Calculated properties

compound; symmetry; case; theory; remark; result; lab value
RhPtGe; F-43m; neutral Pt vacancy (V_Pt), 24-site supercell; HSE06; -; density of states within about 0.4 eV of the Fermi energy 0.299 states/eV per atom; -
barium zincate; Pna21; (100) slab, thickness t = 15.8 Å; r2SCAN; -; surface energy γ 0.49 J/m^2; -
CrB-type niobium monoboride; -; (100) slab, thickness t = 6.6 Å; optB88-vdW; doubtful: it includes the strain energy of another functional's geometry; surface energy γ 3.88 J/m^2; -
Hf2CuGa2; P4/mbm; (100) slab, thickness t = 6.3 Å; r2SCAN; -; work function Φ 3.87 eV; -
dihafnium silicide; I4/mcm; (100) slab, thickness t = 9.8 Å; PBEsol; -; surface energy γ 2.83 J/m^2; -
BST50; P4mm; -; vdW-DF-cx; -; m_e* 0.58 m_0; -
VSnO4; I41md; (100) slab, thickness t = 9.8 Å; HSE03; doubtful: it includes the strain energy of another functional's geometry; surface energy γ 0.76 J/m^2; -
ScGaO3; C2/c; P dopant on an O site (P_O) (next to 1 Ga and 2 Sc), 1-in-24 replacement; HSE06; -; "lattice parameter along the a axis 9.758 angstrom; lattice constant b 9.219 angstrom; lattice parameter c 5.438 angstrom; average nearest-neighbor distance at the 3-coordinate dopant site 2.409 angstrom; atomic volume change ΔΩ/Ω_0 2.572 %"; -
CaInAlS4; Cmcm; neutral H interstitial (H_i), 28-site supercell; LAK; -; "calculated widest DOS gap near the Fermi level E_F 1.534 eV; calculated occupied-unoccupied gap 0.000 eV"; -
FeCoPt2; Cmmm; -; r2SCAN; -; "density of states within about 0.4 eV of the Fermi energy 0.627 states/eV per atom; spin polarisation near the Fermi level -56.28 %; largest local spin magnetic moment μ_spin 3.349 μ_B"; -
K2CdPbO4; P2/m; neutral antisite Pb on the Cd sublattice (Pb_Cd), 32-site supercell; r2SCAN; -; "average outward movement of the atoms coordinating the defect site 0.101 angstrom; largest displacement magnitude among host-lattice atoms 0.112 angstrom"; -
InMnVF6; P312; neutral F interstitial, 27-atom cell; HSE06; -; "calculated occupied-unoccupied gap 0.122 eV; total spin magnetic moment of the cell 20 μ_B; largest local spin magnetic moment μ_spin 4.440 μ_B"; -
SrAu2AgZn2; P-3m1; neutral Sr vacancy, 36-atom cell; r2SCAN; -; "average outward movement of the atoms coordinating the defect site -0.026 angstrom; largest displacement magnitude among host-lattice atoms 0.149 angstrom"; -
WSSe; Pmma; freestanding sheet, number of layers: 4; r2SCAN+D3(BJ); -; calculated E_g^dir 1.570 eV; WSSe (alloy, P63/mmc): optical gap 1.77 eV (1 layer, micro-photoluminescence peak)
Ti6WIr5; Cmmm; neutral Ir vacancy (V_Ir) (site 3 of 3), 36-site supercell; vdW-DF2; -; density of states within about 0.4 eV of the Fermi energy 0.813 states/eV per atom; -
Sr2Co2O5; Cm; Mn substituting for Co (site 1 of 2), 1 in 8; vdW-DF2; doubtful: it includes the strain energy of another functional's geometry; ΔE_sub -2.19 eV; -
AgCdGaTe3; Cm; (010) slab, thickness t = 4.4 Å; r2SCAN; -; surface energy γ 0.21 J/m^2; -
Sr2Rh3Pt; R-3m; neutral Rh-on-Pt antisite, 24-atom cell; r2SCAN+D3(BJ)-ATM; -; density of states within about 0.4 eV of the Fermi energy 0.896 states/eV per atom; -
beta-LiSn; I41/amd; (001) slab, thickness t = 10.7 Å; HSE06; -; calculated electronic band gap 0.00 eV; bulk LiSn (P2/m): band gap 0 eV (metallic, no gap)
YAgSeTe; C2/m; -; r2SCAN+D3(BJ); -; atomic volume 26.8 Å³/atom; -
CrRu3; Pmmn; -; PBEsol; -; atomic volume 12.9 Å³/atom; -
Pt3AgCu8; -; (001) film, about 13 Å thick ({111} on the underlying cubic axes); PBEsol; -; "lattice parameter along the a axis 5.342 angstrom; lattice constant b 8.953 angstrom; mean NN distance 2.547 angstrom; thickness excluding van der Waals radii 10.99 angstrom"; -
Ba2MgP2; Cmc21; (100) slab, thickness t = 6.6 Å; HISS; -; CBM depth below vacuum 2.70 eV; -
cesium nonachlorodibismuthate; P321; (10-11) slab, thickness t = 10.8 Å; N12-SX; -; CBM depth below vacuum 2.75 eV; -